Simulation summary

When a (11-20)-oriented surface of ZnCdS2 (R3m, No. 160) (3.9 Å film) is calculated with DFT-HSE06, the calculated band gap is 3.60 eV.

We ran DFT-PBE on a (11-20)-oriented surface of Al2InAsSb2 (P3m1, No. 156) (8.7 Å film) and found that its EA is 3.97 eV.

We ran rev-vdW-DF2 on a (001)-oriented surface of CuMgAs (P4/nmm, No. 129) (18.7 Å film) and found that its work function Φ is 3.42 eV.

We ran DFT-PBEsol on Cl substituting for N in Hf3AlN (Cmcm) (1 in 6) and found that its cell parameter a is 3.327 Å, its lattice constant b is 11.31 Å, its length of lattice vector c is 8.870 Å, its avg. dopant–NN distance (6 neighbors) is 2.421 Å and its per-atom volume change ΔV/V_0 is 2.290 %.

We ran PET-OMat-S (machine-learned potential) on a (11-20)-oriented surface of NbZrN2 (P-6m2, No. 187) (7.7 Å film) and found that its surface energy per unit area is 2.13 J/m2.

We ran HSEsol on Bi_{Te} in Ga4TeSe3 (P3m1, No. 156) (1 in 4) (remark: doubtful) and found that its net magnetic moment of the simulation cell (spin only) is 0.000 μ_B and its max. atomic spin moment m_s is 0.000 μ_B.

When hafnium titanate (Pmc21, No. 26) is calculated with DFT-PBEsol, the cell parameter a is 3.849 Å, the lattice constant b is 9.296 Å, the length of lattice vector c is 6.130 Å, the mass per unit volume is 4.396 g/cm^3, the average nearest-neighbor distance is 1.891 Å and the mean Hf–neighbor distance (5 nearest neighbors) is 2.004 Å. Experiment gives HfTiO4 (Pbcn) a density of 7.21 g/cm³.

When V_{Mg}^{×} in magnesium germanium nitride (P3m1, No. 156) (under -2.25% of biaxial strain in the (0001) plane (on the ordered crystal's own axes), 36-atom cell) is calculated with DFT-PBEsol, the mean radial shift ⟨Δr⟩ of the defect's first neighbours (negative if inward) is -0.043 Å and the largest host-atom relaxation distance is 0.123 Å.

We ran PBE+D3(BJ) on WSSe (R3m, No. 160) and found that its cell parameter a is 3.219 Å, its length of lattice vector c is 18.56 Å, its mass per unit volume is 8.822 g/cm^3, its average nearest-neighbor distance is 2.451 Å and its average spacing between adjacent layers is 6.185 Å.

We ran WC on a neutral N vacancy (site 1 of 3) in Zr3Ti2N5 (R-3m) (40-atom cell, from the pure elements) (remark: doubtful: it includes the strain energy of another functional's geometry) and found that its formation energy is 3.56 eV.

When Pd_{Ag} in AlAg2Mg (Fm-3m, No. 225) (1 in 16) is calculated with DFT-PBE, the substitution energy E_sub is -1.47 eV.

When GaIn2Al2As5 (Pm, No. 6) is calculated with DFT-PBE (remark: doubtful: it includes the strain energy of another functional's geometry), the heat of formation is -0.32 eV atom⁻¹.

When V_{N}^{×} (site 1 of 3) in Ga3In2N5 (C2, No. 5) (30-atom cell) is calculated with DFT-PBEsol, the mean radial shift ⟨Δr⟩ of the defect's first neighbours (negative if inward) is -0.001 Å and the largest host-atom relaxation distance is 0.296 Å.

When ZrTiO4 (P2/c) is calculated with PET-OMat-S (machine-learned potential), the mean atomic volume is 13.2 Å3/atom.

When a (10-11)-oriented surface of boron subphosphide (R-3m, No. 166) (9.5 Å film) is calculated with DFT-PBE, the surface energy per unit area is 3.24 J/m2.

When a sheet of TaMoS4 (Pm) (2 layers) is calculated with DFT (LDA), the work function Φ is 6.20 eV.

We ran DFT-r2SCAN on Pb3In3Na2 (Pmmm, No. 47) and found that its calculated band gap is 0.00 eV.

When dhcp metallic silver is calculated with DFT-PBEsol, the mean atomic volume is 16.6 Å3/atom. Experiment gives it a volume of 18.04 Å³/atom (diffraction).

We ran DFT (LDA) on C_{N} (next to 1 In and 5 Sc) in InSc4N5 (C2/m, No. 12) (1 in 15) (remark: doubtful: it includes the strain energy of another functional's geometry) and found that its substitution energy E_sub is 4.51 eV.

When a (11-20)-oriented surface of rhombohedral germanium(II) telluride (12.5 Å film) is calculated with HSE06@PBE, the EA is 3.82 eV. In the lab, GeTe (R3m) shows an electron affinity of 4.2 eV (2e+20 carriers per cm³, from Al-Al2O3-GeTe junction, tunnelling).

We ran HSE06@PBE on a (010)-oriented surface of AlGa5As6 (Cm, No. 8) (6.1 Å film) and found that its calculated E_g^dir is 1.186 eV.

We ran DFT-r2SCAN on V_{Nb}^{×} (site 1 of 2) in TiNb2HfSi4 (R3m, No. 160) (32-atom cell) and found that its electronic density of states near the Fermi level (within about 0.4 eV) is 0.470 states/eV per atom.

When the (110) surface of beta-Cu2P2O7 (C2/m) (10.4 Å film) is calculated with DFT-PBE, the max. atomic spin moment m_s is 0.649 μ_B.

We ran PET-OMAD-S (machine-learned potential) on Si3C2Ge (C2221) and found that its θ_D from the mean sound velocity is 757.8 K.

When a (100)-oriented surface of CoW2B2 (Immm, No. 71) (7.9 Å film) is calculated with RPBE, the electronic density of states near the Fermi level (within about 0.2 eV) is 0.628 states/eV per atom.

When Cd_{Ag} in SnAg2BaSe4 (I222, No. 23) (25% Cd) is calculated with LAK, the calculated largest energy gap near the Fermi level is 0.619 eV and the calculated occupied-unoccupied gap is 0.000 eV. In experiments on undoped SnAg2BaSe4 (orthorhombic, I222), the band gap is 1.42 eV.

We ran HSE06@PBE on a (10-10)-oriented surface of CdPbSSe (P63mc, No. 186) (3.6 Å film) and found that its EA is 3.51 eV.

We ran DFT-PBE on Ta_{Mo} in MoWN2 (P63/mmc, No. 194) (1 in 8) and found that its substitution energy E_sub is -1.22 eV.

We ran DFT-PBEsol on Ga_{Si} (site 1 of 7) in SnSi7 (Cm, No. 8) (3.57% Ga) (remark: doubtful) and found that its avg. dopant–NN distance (4 neighbors) is 2.466 Å.

When Sn_{As} (site 2 of 3) in Al3In2As5 (Cm, No. 8) (1 in 15) is calculated with DFT-PBEsol, the cell parameter a is 7.195 Å, the lattice constant b is 20.77 Å, the length of lattice vector c is 4.146 Å, the avg. dopant–NN distance (4 neighbors) is 2.679 Å and the per-atom volume change ΔV/V_0 is 1.617 %.

When C_{N} (next to 1 Nb and 5 Zr) in NbZr3N4 (Cmmm, No. 65) (1 in 16) is calculated with PET-MAD-S 1.6 (machine-learned potential), the substitution energy E_sub is 1.17 eV.

When a neutral Ti vacancy in ZrTiN2 (R-3m) (28-atom cell) is calculated with DFT-PBEsol, the electronic density of states near the Fermi level (within about 0.4 eV) is 0.290 states/eV per atom.